DFT results

Q: What does HSE06@PBE give for trigonal Ga7InSSe7 (P3m1) (under 3 GPa pressure)?
A: The calculated smallest direct gap is 1.663 eV.

Task: estimate the DFT-HSE06 result for Ti4Rh4Bi3As (P-43m).
Answer: calculated smallest direct gap 1.349 eV and median energy of the optical transitions 3.727 eV

Task: estimate the PBE0-1/3 result for tetragonal AuInMg2S4 (I-42m) (+3% biaxial strain parallel to (001)).
Answer: calculated smallest direct gap 3.448 eV

Q: What does DFT-HSE06 give for trigonal Cd2SeTe (P3m1) (+3% biaxial strain parallel to (11-20))?
A: The calculated smallest direct gap is 0.734 eV, the energy relative to the unstrained cell is 11.56 meV/atom and the mean in-plane stress, positive in tension is 2.047 GPa.

Q: What does DFT-r2SCAN give for monoclinic Pb5SSe4 (C2/m) (+1% biaxial strain parallel to (001))?
A: The calculated smallest direct gap is 0.703 eV.

Q: What does DFT-HSE06 give for a sheet of WCrO6?
A: The calculated smallest direct gap is 2.498 eV.

Task: estimate the GW (G0W0 from HSE06) result for InBr (Pm-3m).
Answer: calculated smallest direct gap 2.241 eV
Experiment gives InBr (Cmcm) a smallest direct gap of 2.33 eV (2 K, polarised reflection).

Q: What does evGW@r²SCAN give for tetragonal SiSn (I-4) (-0.8% biaxial strain parallel to (001))?
A: The calculated smallest direct gap is 1.449 eV.

Q: What does HSEsol give for trigonal Ga2O8P2Sn (P-3)?
A: The calculated smallest direct gap is 4.634 eV.

Q: What does DFT-HSE06 give for tetragonal Cu2HgSnTe4 (I-42m) (-2.4% [001] uniaxial strain)?
A: The calculated smallest direct gap is 0.390 eV.

Q: What does M08-SO give for monoclinic HfPtSe8Sn2 (P2/m)?
A: The calculated smallest direct gap is 2.823 eV.

Task: estimate the r²SCANh+SOC result for orthorhombic Hg2InLiS4 (Pmn21).
Answer: calculated smallest direct gap 1.823 eV